| crystal | symmetry | system | theory | remark | result | observed |
|---|---|---|---|---|---|---|
| ScGa2AlN4 | P-42m | - | PET-MAD-S 1.6 (machine-learned potential) | - | volume per atom 11.9 Å3/atom | - |
| TiHfCN (11-20) surface | R3m | film thickness 6.3 Å | vdW-DF-cx | - | work function 3.12 eV | - |
| NaCl-type YSe | - | Te(Se) defect, site fraction 1/16 | SevenNet-l3i5 (machine-learned potential) | - | substitution energy E_sub 0.98 eV | - |
| La9Pd2Pt4 | P1 | - | DFT-PBEsol | - | formation enthalpy -0.82 eV/atom | - |
| Mo | - | - | DFT-PBE | - | volume per atom 15.8 Å3/atom | volume 15.57 Å³/atom (diffraction) |
| wurtzite MgTe (10-10) surface | - | film thickness 4.0 Å | DFT-PBE | - | ionization potential 5.74 eV | - |
| Hg3S2Te | P3m1 | In(Hg) defect (next to 3 S and 1 Te), site fraction 1/12 | DFT-PBEsol | doubtful: it includes the strain energy of another functional's geometry | substitution energy E_sub -0.21 eV | - |
| Ge2SSe | P2_1/m | - | DFT (LDA) | - | wavenumber of the lowest-lying optical phonon at the Brillouin zone centre (negative if imaginary) 46.19 cm^-1 | - |
| SbSeI | Pnma | Bi(Se) defect, site fraction 1/8 | optB88-vdW | doubtful | total spin magnetic moment of the cell 0.203 Bohr magnetons; maximum spin magnetic moment on a single atom 0.046 Bohr magnetons | - |
| Mg2CdZnO4 | Amm2 | - | DFT-PBE | - | wavenumber of the lowest-lying optical phonon at the Brillouin zone centre (negative if imaginary) 53.98 cm^-1; one-third of the trace of the high-frequency dielectric tensor 3.825; static refractive index n(0) averaged over directions 1.956 | - |
| CdGeI6 | P312 | 2D slab, layer count 1 | PBE+D3 | - | ionization potential 6.05 eV | - |
| LaB6 | Pm-3m | neutral O interstitial, 28-atom cell | DFT-PBEsol | - | largest displacement of a host atom 0.355 angstrom | - |
| SnGeSe2 | Pmc2_1 | 2D slab, 2 ML | rev-vdW-DF2 | - | average nearest-neighbor distance ⟨dNN⟩ 2.634 angstrom; thickness between the outermost atoms 8.451 angstrom; mean interlayer d-spacing 5.629 angstrom | - |
| WC (001) surface | Cmcm | film thickness 4.5 Å | DFT-PBEsol | - | DOS within ~0.2 eV of EF 0.707 states/eV per atom | - |
| Ti2CuAl (110) surface | Pmmm | film thickness 6.9 Å | DFT-PBEsol | - | surface energy σ 1.92 J/m² | - |
| InAl3N4 | P3m1 | Si substituting for Al (site 1 of 3), 1 in 12 | DFT-PBEsol | - | calculated maximum bandgap in the neighbourhood of the Fermi energy 1.172 eV; calculated energy gap between occupied and unoccupied states 0.000 eV | - |
| ZrTiS2Se2 | P-3m1 | neutral Ti vacancy, 24-atom cell | PBE+D3(BJ) | - | DOS within ~0.4 eV of EF 0.451 states/eV per atom | - |
| InGa3Al2N6 | Cm | neutral N vacancy (site 5 of 6), 36-atom cell | DFT (LDA) | doubtful | total spin magnetic moment of the cell 0.459 Bohr magnetons; maximum spin magnetic moment on a single atom 0.052 Bohr magnetons | - |
| LaH2 | - | (111) slab, ~10 Å thick, outermost H replaced by I | DFT-PBE | - | DOS within ~0.2 eV of EF 0.278 states/eV per atom | - |
| Fe2Co5 | C2/m | - | EAM (force field) | - | bulk modulus K 160 GPa | - |
| Pb5S3SeTe | R3m | In(Pb) defect (site 1 of 5), site fraction 1/20 | DFT-PBEsol | - | lattice parameter a 4.269 angstrom; unit cell dimension c 52.05 angstrom; average distance from the impurity site to the 6 nearest atoms 2.745 angstrom; ΔV_atom/V_atom -0.904 % | - |
| CsPbBr2Cl | P4/mmm | - | DFT-PBE | - | formation enthalpy -1.45 eV/atom | - |
| Ni | - | (0001) slab, ~10 Å thick, outermost Ni replaced by Au | DFT-r2SCAN | - | work function 4.89 eV | - |
| ZnSe (110) surface | - | film thickness 8.0 Å | DFT-HSE06 | - | calculated minimum direct band gap 3.042 eV | bulk ZnSe (F-43m): band gap 2.8 eV (bulk) |